First-principles data

beta-tin monoselenide, +1.6% biaxial strain parallel to (010) / rev-vdW-DF2 / lowest zone-center optical phonon frequency (negative if imaginary): -59.02 cm-1
CuAu-I-type GaSb₀.₅As₀.₅, +0.5% biaxial strain parallel to (001) / GGA-PBE / lowest zone-center optical phonon frequency (negative if imaginary): 61.17 cm-1
HfGe₂SiO₈ (space group Pm, monoclinic) / MACE-MPA-0 (machine-learned potential) / lowest zone-center optical phonon frequency (negative if imaginary): 120.2 cm-1
dhcp aluminum (space group P6₃/mmc, hexagonal), +3% biaxial (0001) strain at constant perpendicular cell length / r²SCAN / lowest zone-center optical phonon frequency (negative if imaginary): 90.49 cm-1
TiSiC₂ (space group R3m, rhombohedral), in the ZrSiC₂ lattice / GGA-PBEsol / lowest zone-center optical phonon frequency (negative if imaginary): 175.9 cm-1
La₂LuAlO₆ (space group Cm, monoclinic) / GGA-PBE / lowest zone-center optical phonon frequency (negative if imaginary): -128.4 cm-1
Ga5AlAs5P (space group P3m1) / GGA-PBEsol / lowest zone-center optical phonon frequency (negative if imaginary): 37.80 cm-1
Hg2SeTe (space group R3m) / r2SCAN+rVV10 / lowest zone-center optical phonon frequency (negative if imaginary): 14.59 cm-1
orthorhombic vanadium(V) oxide (space group Pmmn, orthorhombic) / PBE+U+D3(BJ)-ATM / lowest zone-center optical phonon frequency (negative if imaginary): 65.65 cm-1 / average high-frequency dielectric constant: 5.027 / mean long-wavelength refractive index: 2.242 [experiment: electronic permittivity = 4, refractive index = 2.42]
ordered Hg₀.₅Zn₀.₅Te (space group P4̄m2, tetragonal), ε = -4.5% along [001], all other strain components zero / GGA-PBE / lowest zone-center optical phonon frequency (negative if imaginary): 26.91 cm-1
Ge2PBr, sheet, -2% biaxial strain in its plane / GGA-PBEsol / lowest zone-center optical phonon frequency (negative if imaginary): 44.28 cm-1
NiAs-type MgTe (space group P63/mmc) / GGA-PBEsol / lowest zone-center optical phonon frequency (negative if imaginary): 94.09 cm-1 / average high-frequency dielectric constant: 9.041
tantalum ditelluride, 2D sheet, biaxially strained in plane by +1.5% / r²SCAN / lowest zone-center optical phonon frequency (negative if imaginary): 95.90 cm-1
ordered Cd₀.₂Hg₀.₈S (space group P3m1, trigonal) / PET-OMat-S (machine-learned potential) / lowest zone-center optical phonon frequency (negative if imaginary): 12.96 cm-1
tin ditelluride (space group P3̄m1, trigonal) / PBE+D3(BJ) / lowest zone-center optical phonon frequency (negative if imaginary): 107.7 cm-1
InB₃N₄ (space group Pmm2, orthorhombic) / PBE+D3(BJ) / lowest zone-center optical phonon frequency (negative if imaginary): -245.9 cm-1
4H-tin(IV) sulfide / PBE+D3(BJ) / lowest zone-center optical phonon frequency (negative if imaginary): 29.03 cm-1 / average high-frequency dielectric constant: 7.939 [experiment: SnS2 (P-3m1): electronic permittivity = 7.6 (in the basal plane)]
AlB₂N₃ (space group P6₃mc, hexagonal) / LDA / lowest zone-center optical phonon frequency (negative if imaginary): 122.1 cm-1 / average high-frequency dielectric constant: 4.837
ordered Mg₀.₅Zn₀.₅O (space group Pmn2₁, orthorhombic), ε = -3% along [010], all other strain components zero / revPBE+D3 / lowest zone-center optical phonon frequency (negative if imaginary): 91.58 cm-1
TiAsCl (space group P3m1, trigonal), -0.5% biaxial strain parallel to (0001) / LDA / lowest zone-center optical phonon frequency (negative if imaginary): 154.9 cm-1
Sc₃LaN (space group Pm3̄m, cubic) / MACE-MPA-0 (machine-learned potential) / lowest zone-center optical phonon frequency (negative if imaginary): -167.1 cm-1
Hf₅C₂N₃ (space group R3̄m, rhombohedral) / PET-MAD-S 1.6 (machine-learned potential) / lowest zone-center optical phonon frequency (negative if imaginary): 72.33 cm-1
Pd2Ag3 (space group P4/mmm) / EAM (force field) / lowest zone-center optical phonon frequency (negative if imaginary): 50.79 cm-1
tungsten disulphide (space group P6₃/mmc, hexagonal), +2.4% biaxial strain parallel to (0001) / optB86b-vdW / lowest zone-center optical phonon frequency (negative if imaginary): 24.39 cm-1
RuCo₂NiSi₈ (space group Cm, monoclinic) / SevenNet-0 (machine-learned potential) (remark: doubtful: it relaxed to a cell whose proportions differ from the given one's by over 8%) / lowest zone-center optical phonon frequency (negative if imaginary): 65.91 cm-1
rock salt niobium monocarbide, -2.4% biaxial (001) strain at constant perpendicular cell length / LDA / lowest zone-center optical phonon frequency (negative if imaginary): 541.9 cm-1
MoAl₂ (space group P4/mmm, tetragonal), -0.75% biaxial strain parallel to (001) / GGA-PBE / lowest zone-center optical phonon frequency (negative if imaginary): 153.5 cm-1
Ba₃HfTi₂O₉ (space group Cmmm, orthorhombic) / MACE-MPA-0 (machine-learned potential) / lowest zone-center optical phonon frequency (negative if imaginary): -283.8 cm-1
WMo2C3 (space group P-6m2), at 6 GPa / r²SCAN / lowest zone-center optical phonon frequency (negative if imaginary): 171.0 cm-1
PbCdSe₂ (space group P3m1, trigonal) / LDA / lowest zone-center optical phonon frequency (negative if imaginary): 11.29 cm-1
YTe₂I₂, 2D sheet / r²SCAN / lowest zone-center optical phonon frequency (negative if imaginary): 18.88 cm-1
NiAl₂ (space group P3̄m1, trigonal), +1.5% biaxial (0001) strain at constant perpendicular cell length / GGA-PBEsol / lowest zone-center optical phonon frequency (negative if imaginary): 166.3 cm-1